## lithium yttrium ruthenium oxide LiY2RuO6 in C2/m
HSE06 hybrid DFT results
volume: 11.4 Å³ per atom

## MoRh in P4/mmm
OFR2 results
volume: 14.3 Å³ per atom

## scheelite lutetium orthovanadate, +2.4% [100] uniaxial strain
PET-OMat-S (machine-learned potential) results
volume: 11.6 Å³ per atom
measured: unstrained LuVO4 (I41/amd): volume = 12.80 Å³/atom (298 K, diffraction)

## C54 titanium digermanide, +2% [100] uniaxial strain
SevenNet-0 (machine-learned potential) results
volume: 16.3 Å³ per atom
measured: unstrained TiGe2 (Fddd): volume = 15.97 Å³/atom (diffraction)